Simulation summary

Crystal & Symmetry & System & experimental value & Functional & Volume [Å³ per atom] \\
\hline
Mo2CAl & P-6m2 & - & - & DFT-PBEsol & 12.9 \\
gamma-TiAl & P4/mmm & -1.5% biaxial strain in the (001) plane & - & DFT-PBE & 16.0 \\
low quartz (silicon dioxide) & - & -0.5% biaxial strain in the (0001) plane & unstrained SiO2 (P3221): volume = 12.56 Å³/atom (diffraction) & PET-OMat-S+D3(BJ) (machine-learned potential) & 12.5 \\
HfZr2CN2 & I4/mmm & - & - & vdW-DF-cx & 12.1 \\
lithium iodide & Fm-3m & +1% uniaxial strain along [001] & unstrained LiI (Fm-3m): volume = 27.00 Å³/atom (diffraction) & DFT-PBEsol & 25.8 \\
CuAgRhRu & F-43m & - & - & DFT-PBEsol & 13.9 \\
RuB2 & Fddd & - & RuB2 (Pmmn): volume = 8.97 Å³/atom (diffraction) & PET-OMAD-S (machine-learned potential) & 8.8 \\
LiNaS & F-43m & - & - & DFT-PBEsol & 19.4 \\
hcp zirconium & - & -1% biaxial strain in the (0001) plane & unstrained Zr (P63/mmc): volume = 23.28 Å³/atom (diffraction) & EAM (force field) & 23.1 \\
antifluorite disodium sulfide & Fm-3m & at 4 GPa & Na2S (Fm-3m) at ambient pressure: volume = 23.39 Å³/atom (diffraction) & DFT-PBE & 21.4 \\
platinum & Fm-3m & - & volume = 15.08 Å³/atom (diffraction) & DFT-PBEsol & 15.0 \\
Al2Ru & P4/mmm & - & - & DFT-PBEsol & 16.5 \\
cubic gallium antimonide & - & +1% biaxial strain in the (001) plane & - & PET-MAD-S 1.6 (machine-learned potential) & 29.2 \\
Ga2InPSb2 & I-4m2 & - & - & DFT-r2SCAN & 27.7 \\
antifluorite sodium telluride & - & - & volume = 32.60 Å³/atom (diffraction) & PBEsol+D3 & 30.7 \\
aluminum antimonide & F-43m & - & volume = 28.86 Å³/atom (diffraction) & DFT-PBE & 30.1 \\
rock-salt potassium fluoride & - & - & volume = 19.11 Å³/atom (diffraction) & r2SCAN+D3(BJ) & 18.4 \\
CuAu-ordered GaAlN2 & P-4m2 & -1% biaxial strain in the (001) plane & - & PBE+D3 & 10.9 \\
rock-salt zirconium monocarbide & - & +2.25% biaxial strain in the (001) plane & unstrained ZrC (Fm-3m): volume = 12.98 Å³/atom (298 K, diffraction) & BLYP & 14.0 \\
rock-salt cesium fluoride & Fm-3m & at 2 GPa & CsF (Fm-3m) at ambient pressure: volume = 27.11 Å³/atom (diffraction) & DFT (LDA) & 23.6 \\
MgZn2O3 & I-4m2 & +3% uniaxial strain along [001] & - & rigid-ion Morse (force field) & 11.8 \\
rock-salt LaS & Fm-3m & - & volume = 25.08 Å³/atom (diffraction) & DFT-r2SCAN & 25.5 \\
ilmenite-type magnesium metagermanate & - & - & volume = 9.67 Å³/atom (diffraction) & BLYP+D3(BJ) & 10.1 \\
w-boron nitride & P63mc & - & BN (F-43m): volume = 5.91 Å³/atom (diffraction) & r2SCAN+rVV10 & 5.9 \\
MgZnSe2 & R3m & - & - & DFT (LDA) & 24.0 \\
beta-lithium antimonide & - & - & volume = 17.75 Å³/atom (diffraction) & DFT-r2SCAN & 17.5 \\
HAlO2 & Pmn21 & +1.5% biaxial strain in the (001) plane & unstrained HAlO2 (Pmn21): volume = 7.05 Å³/atom (diffraction) & DFT-PBEsol & 7.1 \\
D022 Ni3Ta & I4/mmm & - & volume = 12.26 Å³/atom (diffraction) & EAM (force field) & 11.9 \\
B1 beryllia & - & - & BeO (P63mc): volume = 6.90 Å³/atom (diffraction) & DFT-PBEsol & 5.9 \\
antifluorite potassium telluride & - & - & volume = 46.50 Å³/atom (diffraction) & DFT-PBEsol & 43.9 \\
wurtzite gallium(III) nitride & - & at 6 GPa & GaN (P63mc) at ambient pressure: volume = 11.52 Å³/atom (diffraction) & AM05 & 11.0 \\
TiWCuNi & F-43m & - & - & PET-OMat-S (machine-learned potential) & 13.8 \\